- BaVO3 (space group P-3m1): r2SCAN cell volume per atom 12.8 A^3/atom
- α-FeNaO₂: r²SCAN+U maximum local magnetic moment 4.03 μB, net magnetization 0.00 T, energy advantage of parallel spin alignment over the best alternative arrangement -1 meV per magnetic atom [lab value: saturation moment per atom 1.25 μB (in a saturating field, pulsed-field magnetization to 25 T); FeNaO2 (β, Pna21): ordered moment 4.2 μB (for Fe, 290 K)]
- Cr2B (space group I4/mcm): r2SCAN crystal density 6.88 g/cm³, E_compound − E_competing phases 63 meV atom⁻¹, crystal binding energy relative to isolated atoms 4.59 eV per atom, density of states at the Fermi energy 0.71 per eV per atom [lab value: density 6.53 g/cm³ (tetragonal)]
- β-MgMoO4 (space group C2/m): r2SCAN calculated V(dE_g/dV) 0.94 eV, pressure coefficient of the energy gap (dE_g/dp) -10.2 meV per GPa, calculated volume deformation potential of the minimum direct band gap 0.63 eV